compound & symmetry & functional & remark & result & experiment \\
\hline
GaGd4SbS9 & Aea2, no. 41 & BLYP & in its own antiferromagnetic order & net moment 0.00 μB/atom & - \\
alpha-arsenic tritelluride & - & AM05 & - & lattice constant a 14.471 Å; lattice constant b 4.016 Å; lattice constant c 9.812 Å; cell angle β 95.43 degrees & a = 14.342, b = 4.016, c = 9.89 Å (300 K, powder X-ray diffraction, on the paper's own axes) \\